Computed values

At the r2SCAN level, a (101)-oriented surface of Ca2TaN3 (No. 15) shows a surface energy γ of 1.21 J/m2.
At the r2SCAN+rVV10 level, Ba3AlTe4Br (No. 140) shows an elastic shear modulus of 20 GPa and a Young modulus of 50 GPa.
At the r2SCAN level, HfW2B3 (No. 63) shows a cell volume per atom of 11.0 Å3/atom.
According to r2SCAN, Ba9Ni4Sn5O27 (No. 8) has an elastic shear modulus of 42 GPa and a Young modulus of 112 GPa.
At the r2SCAN level, a (100)-oriented surface of KAlAs4 (No. 62) (remark: perhaps lowered by a distortion) shows a surface energy γ of 0.58 J/m2.
At the r2SCAN level, LaYbTiN3 (No. 15) shows an elastic shear modulus of 55 GPa and a Young modulus of 142 GPa.
According to r2SCAN+U, LiFeAl4O8 (F-43m) has an E_form of -2.98 eV atom⁻¹.
At the r2SCAN+rVV10 level, the (001) surface of NbVO2(AsO4)2 (P4/n) shows an ionisation potential from a semi-local functional of 9.05 eV and an E_vac − E_CBM (semilocal DFT) of 6.78 eV.
At the r2SCANh level, MgPdTeO6 (No. 149) shows a magnetic moment per atom of 0.00 μB per atom.
At the r2SCAN+rVV10 level, Sc2Cr2GeO11 (No. 148) shows a cell volume per atom of 15.4 Å3/atom.
At the HSE06 level, Al3RhO6 (Pc) shows a calculated Eg (direct) of 3.99 eV and a calculated Eg (with SOC) of 3.93 eV.
At the HSE06 level, AlTe (P63/mmc) shows a calculated bandgap of 1.47 eV.
Experiment gives SrNb2O6 (monoclinic, P21/c) a density of 5.11 g/cm³ (298 K). At the r2SCAN level, SrNb2O6 (strontium metaniobate) (No. 162) shows a ρ of 4.73 g/cm³, a formation energy ΔEcp relative to the most competing phases of 34 meV per atom and a cohesive energy of the solid of 6.62 eV atom⁻¹.
According to r2SCAN, Cd2GeS4 (No. 82) has a magnetic moment per atom of 0.00 μB per atom.
According to HSE06, Li2Ba4Si4O12Te (No. 121) has a calculated Eg (direct) of 3.92 eV and a calculated Eg (with SOC) of 3.72 eV.
According to r2SCAN, Tl2Sc2Hf2N3 (P-3m1) (no spin) has a ρ of 10.65 g/cm³, a cohesive energy of the solid of 5.68 eV atom⁻¹ and a Fermi-level density of states of 0.57 per eV per atom.
At the r2SCAN level, MgTa2N3 (No. 193) shows a magnetic moment per atom of 0.00 μB per atom.
At the r2SCAN level, Hf5BSb3 (No. 193) shows a ρ of 12.09 g/cm³, a formation energy ΔEcp relative to the most competing phases of -10 meV per atom, a cohesive energy of the solid of 5.75 eV atom⁻¹ and a Fermi-level density of states of 0.29 per eV per atom.
According to r2SCAN, ZnSi3C2N2 (No. 115) has a cell volume per atom of 10.3 Å3/atom.
At the r2SCAN+rVV10 level, KNb6Ga2Sn2Sb4 (No. 191) shows a calculated bandgap of 0.00 eV.
At the HSE06 level, Zn2NBr (No. 62) shows an E_form of -0.47 eV atom⁻¹.
At the PBEsol level, Pd2RhTe2Se (No. 62) shows a magnetic moment per atom of 0.00 μB per atom.
At the PBEsol level, a (010)-oriented surface of PdPtInPb (No. 63) shows a workfunction of 3.92 eV.
According to r2SCAN, CoZr2GeTe2 (No. 115) has a ρ of 6.87 g/cm³, a formation energy ΔEcp relative to the most competing phases of 240 meV per atom, a cohesive energy of the solid of 4.71 eV atom⁻¹ and a Fermi-level density of states of 0.19 per eV per atom.
Experiment gives GeO2 (P42/mnm) a volume of 9.20 Å³/atom (diffraction). At the r2SCAN level, alpha-PbO2-type germanium(IV) oxide (No. 60) shows a cell volume per atom of 9.2 Å3/atom.
At the r2SCAN level, PbDyCuSe3 (Pnma) (remark: 4f moments left out) shows a magnetic moment per atom of 0.00 μB per atom.
According to RPBE, the (112) surface of Sc4Rh3Sn (P4/mmm) has an energy of nitrogen adsorption with the revised Perdew–Burke–Ernzerhof (RPBE) functional of -0.87 eV.
At the HSE06 level, Ga2ZrSe4 (No. 194) shows a calculated bandgap of 1.16 eV.
At the PBEsol, at the ground state's structure level, Ba2LuScH2O4 (No. 152) shows an estimated EC − E_5d(Ce³⁺) of 0.67 eV.
At the r2SCAN level, Ca3Pt2 (R-3) shows a cell volume per atom of 25.0 Å3/atom.
According to r2SCAN, YCuSb (No. 187) has an E_form of -0.85 eV atom⁻¹.
At the r2SCAN level, Ag15AuHg3In5 (No. 164) shows a magnetic moment per atom of 0.00 μB per atom.